First-principles data

| Crystal | Symmetry | System | measured | Theory | Remark | Result |
|---|---|---|---|---|---|---|
| hexagonal intermetallic Zr6CuBi2 | P-62m | - | - | DFT-r2SCAN | - | resistivity ρ at 300 K 60.2 μΩ·cm |
| triclinic ScTe5 (scandium telluride) | P-1 | (01-1) surface | - | DFT-r2SCAN | perhaps lowered by a distortion | surface energy 0.04 J m⁻² |
| cubic Sc3SnB (scandium tin boride) | Pm-3m | - | - | r2SCAN+rVV10 | - | ρ 4.41 g cm⁻³; E_hull (compound itself excluded from the hull) -3 meV atom⁻¹; cohesive energy per atom 5.18 eV atom⁻¹; DOS(EF) 0.24 per eV per atom |
| monoclinic K2Cr3Te6 (potassium chromium telluride) | C2/m | - | - | r2SCAN+rVV10 | - | formation energy from the elements -0.70 eV atom⁻¹ |
| kagome metal Bi5CsTi3 | - | - | - | DFT-r2SCAN | - | formation energy from the elements -0.39 eV atom⁻¹ |
| tetragonal BeZnSn2As4 (beryllium zinc tin arsenide) | I-42m | - | - | DFT-HSE06 | - | BTE-calculated κ_latt in the direction of easiest heat flow at 300 K (DFT-HSE06) 22.47 W/m-K; ΔκL/κL from natural to isotopically pure composition (HSE06, 300 K) 5.5 % |
| trigonal ordered Ge0.75Si0.25O2 | P3221 | - | - | r2SCANh | without LO-TO splitting | top zone-centre optical mode 1081 cm-1 |
| half-Heusler LiMgBi | F-43m | - | - | r2SCAN+rVV10 | - | ρ 5.19 g cm⁻³; E_hull (compound itself excluded from the hull) -78 meV atom⁻¹; cohesive energy per atom 2.52 eV atom⁻¹ |
| CsAg3Te2 | C2/m | (110) surface | - | r2SCAN+rVV10 | - | surface energy 0.41 J m⁻² |
| rhombohedral HoRh3Ge7 (holmium rhodium germanide) | R-3c | - | - | r2SCAN+rVV10 | - | atomic volume 16.5 Å^3/atom |
| Zr2CoSi2 | C2/m | - | - | DFT-r2SCAN | - | net magnetization 0.00 μB per atom |
| tetragonal intermetallic HfNiAu | I4mm | - | - | DFT-r2SCAN | - | shear modulus G 64 GPa; Young's modulus 171 GPa |
| tetragonal intermetallic WZnAl2 | I4/mmm | - | - | linear response in PBEsol, with spin-orbit coupling | - | electron-phonon coupling constant λ including spin-orbit coupling 0.070 |
| orthorhombic BaLuCuS3 (barium lutetium copper sulfide) | Cmcm | - | - | DFT-r2SCAN | - | ρ 5.81 g cm⁻³; E_hull (compound itself excluded from the hull) -60 meV atom⁻¹; cohesive energy per atom 5.13 eV atom⁻¹ |
| alpha-gallia | - | - | bulk modulus = 220 GPa (powder, synchrotron X-ray diffraction in a diamond-anvil cell) | r2SCAN+U | - | K0 235 GPa |
| tetragonal intermetallic TbCu4Al8 | I4/mmm | - | - | phonons alone in r2SCAN, at 300 K | - | r2SCAN electron mean free path at 300 K, including any spin-orbit correction 13.8 nm; phonon-limited electrical resistivity at 300 K 13.47 μΩ·cm |
| Hf3As2 | Pnma | - | - | DFT-r2SCAN | - | signed spin polarisation of the current (majority +, minority −) 0.00 %; minimum plasma energy ħω_p over all directions 1.92 eV; plasma frequency maximized over polarization directions 2.59 eV; resistivity–MFP product 34.0 10⁻¹⁶ Ω m²; minimum ρλ over the transport axes 29.8 10⁻¹⁶ Ω m²; ρ0λ along the worst transport axis 37.9 10⁻¹⁶ Ω m² |
| tetragonal HgBeTe2 (mercury beryllium telluride) | I-42d | - | - | DFT-r2SCAN | - | K0 49 GPa |
| orthorhombic CdClO3V | Pnma | - | - | r2SCAN+rVV10, averaged at 300 K | - | mean hole effective mass mh* 5.51 mₑ |
| orthorhombic BaSrMgP2 (barium strontium magnesium phosphide) | Cmc21 | - | - | strained cells' levels (r2SCAN, without spin-orbit coupling) | - | electron deformation potential 3.4 eV |
| Ba3SeO6 | R-3 | - | - | DFT-HSE06 | - | theoretical smallest valence-to-conduction band separation at the same k-point 4.67 eV |
| hexagonal C2GeV3 | P63/mmc | - | - | DFT-r2SCAN | - | atomic volume 10.8 Å^3/atom |
| monoclinic B2La5N6 | C2/m | - | - | DFT-r2SCAN | - | formation energy from the elements -1.54 eV atom⁻¹ |
| monoclinic Sc2Co3Si5 (scandium cobalt silicide) | C2/c | - | - | DFT-r2SCAN | - | ratio of the second-largest to the largest principal plasma energy 0.96; α_sol (flat surface) 50 %; light transmittance τv of a layer of thickness 200 nm under daylight illumination 0.00 %; LSPR quality factor −ε′/ε″ (λ = 555 nm) 0.00; reflectivity R(λ = 555 nm) 47 %; absolute reflectance anisotropy between polarizations at 555 nm 7 points |